Ta3BC2 [Pmmm] was studied in r²SCAN, where its shear modulus equals 199.2 GPa and its elastic modulus (E) equals 494 GPa.
ScFe6Ga6 [Immm] was studied in r²SCAN, where its shear modulus equals 73 GPa and its elastic modulus (E) equals 185 GPa.
Within r²SCAN, V4CuGa3 [P-4m2] is found to have a shear modulus of 73 GPa and an elastic modulus (E) of 184 GPa.
tetragonal ThMn2Ga2 [I4/mmm, #139] was studied in r²SCAN, where its shear modulus equals 56 GPa and its elastic modulus (E) equals 141 GPa.
Experimentally, B6P (R-3m) has a Young's modulus of 454 GPa (polycrystal, nanoindentation). Experimentally, B6P (R-3m) has a shear modulus of 205 GPa (polycrystal, derived from nanoindentation modulus and X-ray bulk modulus). orthorhombic B6P [Pmna, #53] was studied in r²SCAN, where its shear modulus equals 146 GPa and its elastic modulus (E) equals 342 GPa.
In the lab, LiCoO2 (R-3m) shows a shear modulus of 80 GPa (pulse-echo ultrasound) and a Young's modulus of 198 GPa (pulse-echo ultrasound). orthorhombic LiCoO2 [Pna2_1, #33] was studied in r2SCAN+U, where its shear modulus equals 35 GPa and its elastic modulus (E) equals 93 GPa.
Within r2SCAN+rVV10, monoclinic SnS3 [P2_1/m, #11] is found to have a shear modulus of 14 GPa and an elastic modulus (E) of 37 GPa.
hexagonal PtHg [P6/mmm, #191] was studied in r²SCAN, where its shear modulus equals 35 GPa and its elastic modulus (E) equals 97 GPa.
orthorhombic V2SiO4 [Pnma, #62] was studied in r2SCAN+U, where its shear modulus equals 69 GPa and its elastic modulus (E) equals 178 GPa.
Within r²SCAN, cubic Mn2MoSi [Fm-3m, #225] is found to have a shear modulus of 140 GPa and an elastic modulus (E) of 361 GPa.
monoclinic MnTiO3F [Cc, #9] was studied in r2SCAN+U, where its shear modulus equals 80 GPa and its elastic modulus (E) equals 210 GPa.
cubic Ca3Al2F12 [Ia-3d, #230] was studied in r²SCAN, where its shear modulus equals 35 GPa and its elastic modulus (E) equals 89 GPa.